DFT results

When a Rb substitutional on Sr in orthorhombic SrCuO2 (12.5% Rb-doped) is calculated with DFT (r2SCAN), the lattice constant a is 3.662 Å, the lattice constant b is 16.24 Å, the lattice constant c is 3.899 Å, the mean distance from the doped site to its 7 nearest neighbours is 2.787 Å and the change in volume per atom is 1.705 %.
When Cu2Te2O5Cl2 (P-4) is measured, a = 7.621, c = 6.32 Å (diffraction). We ran DFT (r2SCAN) on Cu2Te2O5Cl2 [No. 81] (remark: not the ground state) and found that its lattice constant a is 7.693 Å and its lattice constant c is 6.323 Å.
When As substituting for Te in AgInSnTe4 [I-4] (1 in 20) is calculated with DFT (r2SCAN), the lattice constant a is 6.270 Å, the lattice constant c is 12.31 Å, the mean distance from the doped site to its 3 nearest neighbours is 2.599 Å and the change in volume per atom is -1.800 %.
When a Ga substitutional on Zn (next to 10 Zn) in MgNiZn11 [No. 2] (on 1 of 22 sublattice sites) is calculated with DFT (r2SCAN), the lattice constant a is 5.037 Å, the lattice constant b is 6.797 Å, the lattice constant c is 6.504 Å, the mean distance from the doped site to its 10 nearest neighbours is 2.619 Å and the change in volume per atom is 0.674 %.
We ran DFT (r2SCAN) on a Sn substitutional on Bi in SrZnBiF [No. 129] (on 1 of 8 sublattice sites) and found that its lattice constant a is 4.332 Å, its lattice constant c is 9.685 Å, its mean distance from the doped site to its 4 nearest neighbours is 2.703 Å and its change in volume per atom is -0.234 %.
When a S substitutional on O (next to 1 Ir) in La2IrO5 [No. 82] (on 1 of 20 sublattice sites) is calculated with DFT (r2SCAN), the lattice constant a is 9.199 Å, the lattice constant c is 5.810 Å, the mean distance from the doped site to its nearest neighbour is 1.715 Å and the change in volume per atom is 3.056 %.
When In substituting for Pd (site 4 of 4) in Y2ZrPd9 [P4/mmm] (1 in 18) is calculated with DFT (r2SCAN), the lattice constant a is 4.065 Å, the lattice constant c is 12.38 Å, the mean distance from the doped site to its 12 nearest neighbours is 2.929 Å and the change in volume per atom is 1.699 %.
When a Sn substitutional on Mg in zinc-blende magnesium selenide [No. 216] (on 1 of 27 sublattice sites) is calculated with DFT (r2SCAN), the lattice constant a is 5.977 Å, the mean distance from the doped site to its 4 nearest neighbours is 2.854 Å and the change in volume per atom is 1.515 %.
When HfNi2Si2 [No. 129] is calculated with DFT (r2SCAN), the lattice constant a is 3.693 Å and the lattice constant c is 9.742 Å.
When a Ge substitutional on Ga (site 1 of 2) in Mg3Ga [No. 166] (on 1 of 8 sublattice sites) is calculated with DFT (r2SCAN), the lattice constant a is 6.097 Å, the lattice constant c is 29.81 Å, the mean distance from the doped site to its 12 nearest neighbours is 3.039 Å and the change in volume per atom is -0.228 %.
We ran DFT-PBEsol on a (100)-oriented film of BaZn2Sb2 (thickness ≈ 13 Å, indices referred to the ordered cell) and found that its lattice constant a is 5.045 Å, its lattice constant b is 10.04 Å, its mean distance to the nearest neighbour is 2.843 Å and its height between the outermost atoms is 10.46 Å.
We ran DFT (r2SCAN) on Ga4AlN2P3 [No. 8] and found that its lattice constant a is 6.237 Å, its lattice constant b is 3.602 Å, its lattice constant c is 14.87 Å, its density is 4.284 g/cm³, its mean distance to the nearest neighbour is 2.107 Å and its mean distance from P to its 4 nearest neighbours is 2.290 Å.
We ran DFT (r2SCAN) on a Mg substitutional on Ti (site 2 of 2) in Ti4InC2P [No. 187] (on 1 of 16 sublattice sites) and found that its lattice constant a is 3.168 Å, its lattice constant c is 12.85 Å, its mean distance from the doped site to its 3 nearest neighbours is 2.257 Å and its change in volume per atom is 0.908 %.
When an In substitutional on Si in ordered ZnSiP0.5As1.5 [No. 5] (on 1 of 12 sublattice sites) is calculated with DFT (r2SCAN), the lattice constant a is 12.19 Å, the lattice constant b is 5.569 Å, the lattice constant c is 5.562 Å, the mean distance from the doped site to its 4 nearest neighbours is 2.560 Å and the change in volume per atom is 1.373 %.
We ran DFT (r2SCAN) on Co4PtNi3 [No. 51] and found that its lattice constant a is 8.189 Å, its lattice constant b is 5.000 Å and its lattice constant c is 4.442 Å.
We ran DFT (r2SCAN) on a Fe substitutional on vanadium (next to 2 Al, 6 Cr and 6 V) in V6Cr5Al [No. 71] (8.33% Fe-doped) and found that its lattice constant a is 4.078 Å, its lattice constant b is 5.843 Å, its lattice constant c is 12.39 Å, its mean distance from the doped site to its 14 nearest neighbours is 2.669 Å and its change in volume per atom is -1.214 %.